First-principles data

At the PBE level, TiPt3Si4 (Pm) (at 3 GPa) shows a lattice constant a of 5.561 Å, a lattice constant b of 3.543 Å, a lattice constant c of 6.182 Å, a density of 10.16 g/cm³, a mean distance to the nearest neighbour of 2.455 Å and a shortest distance from Pt to its first shell of neighbours of 2.412 Å.
According to PBEsol, FePd (P63/mmc) (+2% biaxial strain in the (0001) plane) has a lattice constant a of 2.727 Å, a lattice constant c of 8.447 Å, a density of 9.907 g/cm³, a mean distance to the nearest neighbour of 2.634 Å, a shortest distance from Fe to its first shell of neighbours of 2.634 Å and a longest distance from Fe to its first shell of neighbours of 2.727 Å.
At the rVV10 level, herzenbergite (tin monosulfide) shows a lattice constant a of 11.49 Å, a lattice constant b of 4.064 Å, a lattice constant c of 4.437 Å, a density of 4.833 g/cm³, a mean distance to the nearest neighbour of 2.684 Å and a shortest distance from Sn to its first shell of neighbours of 2.684 Å. Measurements on it find a = 11.4, b = 4.091, c = 4.21 Å (diffraction, on the paper's own axes) and a density of 5.08 g/cm³ (288 to 298 K).
At the r²SCAN level, beta-cesium chloride (at a pressure of 6 GPa) shows a lattice constant a of 6.489 Å, a density of 4.092 g/cm³, a mean distance to the nearest neighbour of 3.245 Å, a shortest distance from Cl to its first shell of neighbours of 3.245 Å, a longest distance from Cl to its first shell of neighbours of 3.245 Å and a change in volume of -20.43 %. Experiment gives CsCl (halite type, Fm-3m) at ambient pressure a density of 3.23 g/cm³ (high-temperature phase). Experiment gives CsCl (β, rock salt, Fm-3m) at ambient pressure a = 7.02 Å (near transition point, 445 C).
At the PBEsol level, SnSi2O6 (C222) (at a pressure of 2 GPa) shows a lattice constant a of 5.198 Å, a lattice constant b of 9.399 Å, a lattice constant c of 5.845 Å, a density of 3.151 g/cm³, a mean distance to the nearest neighbour of 1.648 Å and a mean distance from the Sn site to its 4 nearest neighbours of 1.923 Å.
According to PBE+D3(BJ), ordered In0.25Ga0.75Te (P3m1) ((0001)-plane biaxial strain: +3%) has a lattice constant a of 4.258 Å, a lattice constant c of 16.37 Å, a density of 5.391 g/cm³, a mean distance to the nearest neighbour of 2.648 Å, a shortest distance from Te to its first shell of neighbours of 2.731 Å and a longest distance from Te to its first shell of neighbours of 2.837 Å.
According to PBEsol, YSc2GaN4 (C2/m) (-3.6% [001] uniaxial strain) has a lattice constant a of 10.31 Å, a lattice constant b of 4.570 Å, a lattice constant c of 8.675 Å, a density of 5.457 g/cm³, a mean distance to the nearest neighbour of 2.112 Å and a shortest distance from N to its first shell of neighbours of 2.048 Å.
At the PBEsol level, alpha-Ti (P63/mmc) shows a lattice constant a of 2.898 Å, a lattice constant c of 4.585 Å, a density of 4.766 g/cm³ and a mean distance to the nearest neighbour of 2.838 Å. When it is measured, a = 2.95, c = 4.683 Å (α, hcp) and the density is 4.5 g/cm³ (298 K).
At the PBE level, Ga2Al2N3As (P3m1) (-1% uniaxial strain along [11-20]) shows a lattice constant a of 3.316 Å, a lattice constant c of 11.42 Å, a density of 4.764 g/cm³, a mean distance to the nearest neighbour of 2.010 Å, a shortest distance from Ga to its first shell of neighbours of 1.991 Å and a longest distance from Ga to its first shell of neighbours of 2.015 Å.
At the PBE level, AgAlB4C4 (P2/m) (+0.5% [001] uniaxial strain) shows a lattice constant a of 4.715 Å, a lattice constant b of 2.767 Å, a lattice constant c of 7.685 Å, a density of 3.874 g/cm³, a mean distance to the nearest neighbour of 1.686 Å and a shortest distance from C to its first shell of neighbours of 1.545 Å.
According to r²SCAN, AuCuSn2 (P3m1) (-2.4% biaxial strain in the (0001) plane) has a lattice constant a of 4.154 Å, a lattice constant c of 16.16 Å, a density of 10.27 g/cm³, a mean distance to the nearest neighbour of 2.662 Å, a shortest distance from Au to its first shell of neighbours of 2.678 Å and a longest distance from Au to its first shell of neighbours of 2.947 Å.
According to PBE, RuB4 (ruthenium tetraboride) (Pnnm) (at a pressure of 4 GPa) has a lattice constant a of 4.734 Å, a lattice constant b of 5.525 Å, a lattice constant c of 3.105 Å, a density of 5.901 g/cm³, a mean distance to the nearest neighbour of 1.801 Å and a shortest distance from Ru to its first shell of neighbours of 2.099 Å.
According to PBE, LaCrGa (P2_1/c) has a lattice constant a of 6.113 Å, a lattice constant b of 5.860 Å, a lattice constant c of 8.392 Å and a β of the conventional cell of 112.5 °.
According to PBE, PtNi3GeSi3 (Pm) (+1.5% [001] uniaxial strain) has a lattice constant a of 5.295 Å, a lattice constant b of 3.450 Å, a lattice constant c of 5.914 Å, a density of 8.117 g/cm³, a mean distance to the nearest neighbour of 2.345 Å and a shortest distance from Ge to its first shell of neighbours of 2.329 Å.
According to PBE, ordered TaAs0.5P0.5 (Imm2) has a lattice constant a of 3.378 Å, a lattice constant b of 3.418 Å, a lattice constant c of 11.59 Å, a density of 11.61 g/cm³, a mean distance to the nearest neighbour of 2.559 Å and a shortest distance from P to its first shell of neighbours of 2.530 Å.
According to PBE+D3(BJ), CdI2-type hafnium disulfide ((0001)-plane biaxial strain: -1%) has a lattice constant a of 3.569 Å, a lattice constant c of 5.768 Å, a density of 6.332 g/cm³, a mean distance to the nearest neighbour of 2.534 Å, a shortest distance from Hf to its first shell of neighbours of 2.534 Å and a longest distance from Hf to its first shell of neighbours of 2.534 Å. In the lab, unstrained HfS2 (1T layered, P-3m1) shows a = 3.63, c = 5.86 Å. In the lab, unstrained HfS2 (hexagonal, P-3m1) shows a density of 6.03 g/cm³ (theoretical density).
According to PBE+D3(BJ), ordered MoS1.5Te0.5 (P3m1) has a lattice constant a of 3.229 Å, a lattice constant c of 12.44 Å, a density of 6.144 g/cm³ and a mean distance to the nearest neighbour of 2.458 Å.
At the PBE level, Li2PbNAs (P4/mmm) ((001)-plane biaxial strain: +0.5%) shows a lattice constant a of 4.187 Å, a lattice constant c of 4.722 Å, a density of 6.220 g/cm³, a mean distance to the nearest neighbour of 2.320 Å, a shortest distance from Pb to its first shell of neighbours of 2.361 Å and a longest distance from Pb to its first shell of neighbours of 2.361 Å.
At the r²SCAN level, Hf3C2N (C2/m) ((010)-plane biaxial strain: +1.5%) shows a lattice constant a of 14.37 Å, a lattice constant b of 3.227 Å, a lattice constant c of 6.604 Å, a density of 12.78 g/cm³, a mean distance to the nearest neighbour of 2.297 Å and a shortest distance from Hf to its first shell of neighbours of 2.281 Å.
At the LDA level, Hg2AsBr (R3m) shows a lattice constant a of 4.416 Å, a lattice constant c of 21.31 Å, a density of 7.694 g/cm³ and a mean distance to the nearest neighbour of 2.616 Å.
At the PBEsol level, δ-WN (P-6m2) (+0.8% biaxial strain in the (0001) plane) shows a lattice constant a of 2.866 Å, a lattice constant c of 2.867 Å, a density of 16.11 g/cm³, a mean distance to the nearest neighbour of 2.189 Å, a shortest distance from W to its first shell of neighbours of 2.189 Å and a longest distance from W to its first shell of neighbours of 2.189 Å. Experiment gives unstrained WN (delta, hexagonal, P-6m2) a = 2.893, c = 2.826 Å. Experiment gives unstrained WN (hexagonal, P-6m2) a density of 15940 kg/m³.
At the PBE level, In4Sn (C2/m) ((001)-plane biaxial strain: +0.75%) shows a lattice constant a of 5.663 Å, a lattice constant b of 3.568 Å, a lattice constant c of 13.61 Å, a density of 6.980 g/cm³, a mean distance to the nearest neighbour of 3.297 Å and a shortest distance from In to its first shell of neighbours of 3.292 Å.
At the PBE level, AgCu11Al4 (P-4m2) (at a pressure of 3 GPa) shows a lattice constant a of 3.663 Å, a lattice constant c of 15.16 Å, a density of 7.467 g/cm³, a mean distance to the nearest neighbour of 2.590 Å, a shortest distance from Ag to its first shell of neighbours of 2.590 Å and a longest distance from Ag to its first shell of neighbours of 2.732 Å.
At the PBEsol level, ZrNbCN (R3m) (+1% uniaxial strain along [11-20]) shows a lattice constant a of 3.188 Å, a lattice constant c of 15.62 Å, a density of 7.567 g/cm³, a mean distance to the nearest neighbour of 2.231 Å, a shortest distance from Nb to its first shell of neighbours of 2.203 Å and a longest distance from Nb to its first shell of neighbours of 2.261 Å.
At the PBEsol level, zinc-blende ZnSe (+2% [111] uniaxial strain) shows a lattice constant a of 5.658 Å, a density of 5.295 g/cm³, a mean distance to the nearest neighbour of 2.446 Å, a shortest distance from Se to its first shell of neighbours of 2.446 Å, a longest distance from Se to its first shell of neighbours of 2.463 Å and a mean transverse strain of -0.478 %. Measurements on unstrained ZnSe (F-43m) find a = 5.668 Å (300 K) and a density of 5.27 g/cm³ (Irtran 4).
At the r²SCAN level, MgCdSnGeO6 (R3) (+3% biaxial strain in the (0001) plane) shows a lattice constant a of 5.405 Å, a lattice constant c of 13.47 Å, a density of 6.199 g/cm³, a mean distance to the nearest neighbour of 1.999 Å, a shortest distance from O to its first shell of neighbours of 1.918 Å and a longest distance from O to its first shell of neighbours of 2.114 Å.
At the PBE level, Ga2AlN3 (R3) (-1.2% biaxial strain in the (0001) plane) shows a lattice constant a of 5.454 Å, a lattice constant c of 15.62 Å, a density of 5.162 g/cm³, a mean distance to the nearest neighbour of 1.918 Å, a shortest distance from Ga to its first shell of neighbours of 1.938 Å and a longest distance from Ga to its first shell of neighbours of 1.976 Å.
According to PBEsol, La2YScO6 (Amm2) (at a pressure of 5 GPa) has a lattice constant a of 3.734 Å, a lattice constant b of 9.151 Å, a lattice constant c of 8.344 Å, a density of 5.914 g/cm³, a mean distance to the nearest neighbour of 2.179 Å and a shortest distance from La to its first shell of neighbours of 2.334 Å.
At the PBEsol level, CaPbZr2O6 (Amm2) shows a lattice constant a of 4.081 Å, a lattice constant b of 8.090 Å, a lattice constant c of 8.329 Å, a density of 6.349 g/cm³ and a mean distance to the nearest neighbour of 2.111 Å.
At the PBEsol level, ordered Ga0.5Al0.5N (P3m1) ((11-20)-plane biaxial strain: +2%) shows a lattice constant a of 3.185 Å, a lattice constant c of 5.198 Å, a density of 4.609 g/cm³, a mean distance to the nearest neighbour of 1.926 Å, a shortest distance from N to its first shell of neighbours of 1.916 Å and a longest distance from N to its first shell of neighbours of 1.987 Å.
According to PBE, PbSn (I-4m2) has a lattice constant a of 6.096 Å, a lattice constant c of 3.299 Å, a density of 8.829 g/cm³ and a mean distance to the nearest neighbour of 3.158 Å.
According to PBEsol, Fe2NiB (I-4) ((001)-plane biaxial strain: +0.5%) has a lattice constant a of 8.444 Å, a lattice constant c of 4.131 Å, a density of 8.172 g/cm³, a mean distance to the nearest neighbour of 2.099 Å, a shortest distance from Ni to its first shell of neighbours of 2.070 Å and a longest distance from Ni to its first shell of neighbours of 2.652 Å.